First-principles data

| crystal | space group | case | method | remark | result | observed |
|---|---|---|---|---|---|---|
| fergusonite LuNbO4 | - | - | HSE06 | - | calculated lowest direct band-gap energy E_dir 5.322 eV | - |
| Hf3PAs | Cmcm | - | r²SCAN | - | K0 139 GPa | - |
| ordered SnSe0.75Te0.25 | - | nanosheet, biaxial strain ε∥ = +1.5% | HSE12s | - | calculated lowest direct band-gap energy E_dir 1.542 eV; harmonic mean of the directional hole effective masses 0.234 m0 | - |
| VTi2Si2C5 | P3m1 | -1.5% biaxial strain in the (11-20) plane | HSE06 | doubtful | average volume per atom 11 Å^3/atom | - |
| Ir2Ni | P-3m1 | ε_biax = -1.5% in the (11-20) plane | r2SCAN+rVV10 | - | density of states N(E) averaged over approximately EF ± 0.2 eV 1.107 states/eV per atom; average Fermi velocity 4.521 10⁵ m/s; total energy per atom referenced to zero strain 12.75 meV atom⁻¹; avg. in-plane stress (+ = tension) -10.67 GPa | - |
| MgAl2Nb6C3 | Cc | - | PET-MAD-S 1.6 (machine-learned potential) | - | average volume per atom 15 Å^3/atom | - |
| YScO3 | Pnma | +1.5% uniaxial strain along [100], other dimensions held | GGA-PBEsol | - | calculated Eg 4.4 eV | YScO3 (amorphous): band gap 6.0 eV (film) |
| Pd3InSn2 | P63/mmc | - | PET-OMAD-S (machine-learned potential) | - | transverse wave speed cT in a polycrystalline solid 2.011 km s⁻¹; Debye temperature (elastic) 248.1 K | - |
| CoNiAg | P3m1 | in the unit cell of CoNiCu | GGA-PBEsol | - | density of states N(E) averaged over approximately EF ± 0.2 eV 1.028 states/eV per atom; average Fermi velocity 3.071 10⁵ m/s; spin polarization near the Fermi level -69.55 %; maximum local spin moment 1.496 μ_B | - |
| ZnTe | P6422 | at 8 GPa | r²SCAN | - | average volume per atom 23 Å^3/atom | ZnTe (F-43m) at ambient pressure: volume 28.22 Å³/atom (diffraction) |
| C36H30N4 | P-1 | under 2 GPa pressure | B1WC | - | calculated lowest direct band-gap energy E_dir 1.435 eV | - |
| Te4As3PO2 | Cm | - | optB88-vdW | - | calculated Eg 0.2 eV | - |
| LaH2Br | R-3m | - | rSCAN | - | calculated lowest direct band-gap energy E_dir 2.978 eV | - |
| Co4Rh | I4/m | under 4 GPa pressure | r²SCAN | - | net magnetization 1.7 μB/atom | - |
| ZrAu3 | Pmmn | ε_biax = -1.5% in the (010) plane | OFR2 | - | calculated Eg 0.0 eV | - |
| PtAg2Sn4 | C2/m | - | OFR2 | - | density of states N(E) averaged over approximately EF ± 0.2 eV 0.312 states/eV per atom | - |
| CO2 | P42/mnm | - | r2SCAN+D3(BJ) | - | K0 9 GPa | CO2 (Pa-3): bulk modulus 8 GPa (from measured speeds of sound) |
| C5H4N2O3Se2 | P-1 | under 1.5 GPa pressure | PET-OMAD-S+D3(BJ) (machine-learned potential) | - | average volume per atom 10 Å^3/atom | - |
| SrPdFeAl5 | Imm2 | - | r2SCAN+rVV10 | - | calculated Eg 0.0 eV | - |
| Pt2Si3 | P63/mmc | at 12 GPa | LAK | - | density of states N(E) averaged over approximately EF ± 0.2 eV 0.223 states/eV per atom | - |
| TeAsI | P21/m | ε_biax = +1.2% in the (100) plane | rev-vdW-DF2 | doubtful | effective mass of electrons 0.21 m0 | - |
| Ge6SSe3Te2 | P3m1 | ε_biax = +1% in the (0001) plane | HSE06 | - | calculated Eg 0.8 eV | - |
| half-Heusler ZrPdPb | - | - | MACE-MPA-0 (machine-learned potential) | without LO-TO splitting | highest phonon wavenumber at q = 0 (without LO–TO splitting) 153 cm⁻¹ | - |
| Sr2TaPt4Si3 | P-4m2 | - | GGA-PBEsol | - | minimum optical phonon frequency ω_min at the Γ point (imaginary modes negative) 60.30 cm⁻¹ | - |
| Ba4Fe | Pm-3m | - | HSE06 | - | density of states N(E) averaged over approximately EF ± 0.2 eV 0.585 states/eV per atom; spin polarization near the Fermi level -11.28 %; single-crystal elastic constant C11 6.93 GPa; single-crystal elastic constant C12 19.37 GPa; single-crystal elastic constant C44 9.48 GPa; maximum local spin moment 3.088 μ_B | - |
| ZrScCu | P4/nmm | - | SevenNet-l3i5 (machine-learned potential) | - | enthalpy of formation -0.2 eV per atom | - |
| Ba4PbO5 | I4 | - | DD-RSH-CAM | - | calculated lowest direct band-gap energy E_dir 4.550 eV | - |
| HfTi2VN4 | Cm | - | MACE-MPA-0 (machine-learned potential) | - | VRH shear modulus G 130.8 GPa; Young's modulus (Voigt–Reuss–Hill average) 332.5 GPa; maximum zone-centre vibrational frequency of the computational cell 549.9 cm⁻¹; VRH Poisson's ratio 0.271; vL (polycrystal) 7.229 km s⁻¹; transverse wave speed cT in a polycrystalline solid 4.052 km s⁻¹ | - |
| Mn6Fe3Co2Ni | Cc | - | GGA-PBEsol | - | average volume per atom 10 Å^3/atom | - |
| GaAlSTeSe | P1 | P1 atomic arrangement with 36% mixed pairs | PET-OMAD-S (machine-learned potential) | - | total energy minus that of the P1 configuration in which 71% of pairs are unlike 0.032 meV atom⁻¹ | - |
| Cd5HgSSe5 | R3 | - | GGA-PBEsol | - | enthalpy of formation -0.5 eV per atom | - |
| PbMg4S3Se2 | Imm2 | - | PET-MAD-S 1.6 (machine-learned potential) | - | average volume per atom 26 Å^3/atom | - |